We ran r²SCAN+rVV10 on AgZn$_2$InS$_4$ (I$\bar{4}$2m) and found that its electron effective mass is 0.17 m_e.
We ran AM05 on KBr$_2$ (C2/m) (under biaxial strain of +3% in the (100) plane) and found that its volume is 43.1 Å³/atom.
We ran r2SCAN on Pt$_5$Cd (P4/mmm) and found that its lowest optical phonon at the zone centre (negative if imaginary) is 44.29 cm⁻¹.
When AgCuIn$_2$Bi$_2$ (F222) is calculated with HSE06 (remark: doubtful: it relaxed to a cell whose proportions differ from the given one's by over 8%), the lowest optical phonon at the zone centre (negative if imaginary) is 40.77 cm⁻¹.
We ran B3PW91 on LiGeP (R3m) and found that its volume is 19.1 Å³/atom.
We ran r2SCAN on PdAs$_2$ (Pnnm) and found that its resistivity at 300 K is 17.6 μΩ cm.
We ran optPBE-vdW on Mo3TiV2C6 (P3m1) and found that its density of states within about 0.4 eV of the Fermi level is 0.568 states/eV per atom.
We ran PBEsol on Ge$_8$S$_3$SeTe$_4$ (R$\bar{3}$m) and found that its volume is 22.6 Å³/atom.
When hexagonal Pd2Ge (P-62m) is calculated with BEEF-vdW, the density of states within about 0.4 eV of the Fermi level is 0.259 states/eV per atom.
When LaLuSe$_3$ (Pnma) is calculated with r²SCAN+D3(BJ)-ATM, the hole mass (harmonic mean over directions) is 0.414 m_e.
We ran PET-MAD-S 1.6 (machine-learned potential) on Nb4Cu3 (P6/mmm) and found that its elastic constant C44 is 56.34 GPa, its Poisson's ratio (Hill average) is 0.326, its longitudinal speed of sound in a polycrystal is 5.454 km/s, its transverse speed of sound in a polycrystal is 2.772 km/s and its elastic Debye temperature is 372.5 K.
We ran r²SCAN+D3(BJ) on tetragonal ZnP$_2$ (uniaxial strain ∥ [001]: -2.25%) and found that its mean electronic relative permittivity is 9.066 and its long-wavelength refractive index (mean over directions) is 3.011. As measured, unstrained ZnP2 (P41212) has a refractive index of 3.28 (single crystal, at 632.8 nm, in the basal plane, 293 K).
When Na2Al2OSe3 (C2) is calculated with PBEsol, the lowest optical phonon at the zone centre (negative if imaginary) is 59.27 cm⁻¹, the mean electronic relative permittivity is 4.571 and the long-wavelength refractive index (mean over directions) is 2.138.
When alpha-GaN is calculated with TASK, the computed smallest direct gap is 3.013 eV. In experiments on it, the band gap is 3.4 eV (2H).
We ran HSE06 on Be6ZnS2Se5 (R3m) and found that its computed band gap is 2.63 eV.
We ran mTASK on ScInAl$_2$N$_4$ (P$\bar{4}$m2) (under biaxial strain of +1.6% in the (001) plane) and found that its computed smallest direct gap is 3.253 eV.
When τ-MnAl (P4/mmm) is calculated with r2SCAN, the density of states within about 0.4 eV of the Fermi level is 0.520 states/eV per atom, the spin polarisation near the Fermi level is -41.70 % and the largest spin moment on one atom is 2.885 μB. In the lab, MnAl (τ, P4/mmm) shows an ordered moment of 1.94 μB (for Mn).
We ran r2SCAN on ScZrIr2 (Cmmm) and found that its computed band gap is 0.00 eV.
We ran r2SCAN on GdGaO$_3$ (R3c) (remark: doubtful: the cell and its end members may not have kept one structure) and found that its energy of mixing from Ga2O3 and Gd2O3 in the R-3c structure is -29.91 meV/atom.
We ran HSE06 on Ga2Al2N3As (Pmm2) and found that its density of states within about 0.2 eV of the Fermi level is 0.054 states/eV per atom.
We ran PET-OMat-S (machine-learned potential) on PbSn2Te2Se (C2) and found that its volume is 32.4 Å³/atom.
We ran r²SCANh on PdP$_2$O$_6$ (Pmna) (uniaxial strain ∥ [100]: +3%) and found that its computed smallest direct gap is 3.224 eV.
When Ta$_2$HfMoP$_4$ (P3m1) is calculated with PET-MAD-S 1.6 (machine-learned potential), the lowest optical phonon at the zone centre (negative if imaginary) is 90.13 cm⁻¹.
When MgTi$_2$Sn (P4/mmm) is calculated with optB86b-vdW, the density of states within about 0.2 eV of the Fermi level is 1.028 states/eV per atom and the mean Fermi velocity is 3.018 10⁵ m/s.
We ran rVV10 on HfSn$_2$S$_3$Se$_3$ (P3m1) and found that its volume is 25.0 Å³/atom.
We ran HSE06 on wurtzite BAs (P6$_3$mc) (remark: doubtful: it includes the strain energy of another functional's geometry) and found that its formation energy is -0.11 eV/atom.
We ran WC on Sr2MnCdO2Se2 (Cm) (remark: doubtful: it includes the strain energy of another functional's geometry) and found that its formation energy is -1.80 eV/atom.
When HZnOF (Pnma) is calculated with PBEsol, the volume is 9.4 Å³/atom. Experiment gives HZnOF (Pnma) a volume of 9.38 Å³/atom (diffraction).
We ran HSE12s on Sc3GaC (P63/mmc) and found that its computed band gap is 0.00 eV.
We ran PBEsol on CsRb$_2$MgI$_5$ (Immm) and found that its electron effective mass is 0.38 m_e.
When Au$_8$SF$_6$ (R$\bar{3}$) is calculated with PET-MAD-S 1.6 (machine-learned potential), the formation energy is -0.53 eV/atom.
We ran HISS on Ba$_2$CaNbO$_6$ (C2/m) (ε = -4.5% along [100], all other strain components zero) and found that its computed band gap is 0.00 eV.